Zr4ON4 (space group I4/m, no. 87) by r2SCAN, for the best-conducting or the mean polarisation → energy of the lowest-lying plasmon mode for the most conducting or the mean polarization 2.40 eV
MnPdSi (space group P-62m, no. 189) by DFT-r2SCAN → atomic volume 14 Å³ per atom
hexagonal boron nitride by r2SCAN, of the electrons alone → linear birefringence 0.472, refractive index 1.959; vs measured: size of the birefringence 0.9 (hexagonal layered (hBN), single crystal, at 250 nm, optically negative, imaging spectroscopic ellipsometry), refractive index 1.952 (3-coordinated, at 589 nm, mean over crystal directions)
AgTaS2 (space group P63/mmc) by DFT-r2SCAN → atomic volume 19 Å³ per atom